DFT results

- tellurium dioxide in P3_221, element: O: harmonic phonons in HSE06 (as a correction to r2SCAN's) lowest zone-center optical phonon frequency (HSE06, imaginary shown as negative) 43 1/cm, maximum HSE06 phonon frequency at Γ (no NAC) 854 1/cm, minimum phonon frequency over cell-doubling q-points from HSE06 (negative values denote imaginary frequencies) -57 1/cm, minimum phonon frequency ω_min from the HSE06 hybrid functional (negative if imaginary, otherwise 0) -57 1/cm, maximum phonon frequency (HSE06) 886 1/cm; vs expt.: TeO2 (P41212): highest zone-centre phonon 786 cm⁻¹ (at 85 K, by Raman scattering, on a single crystal)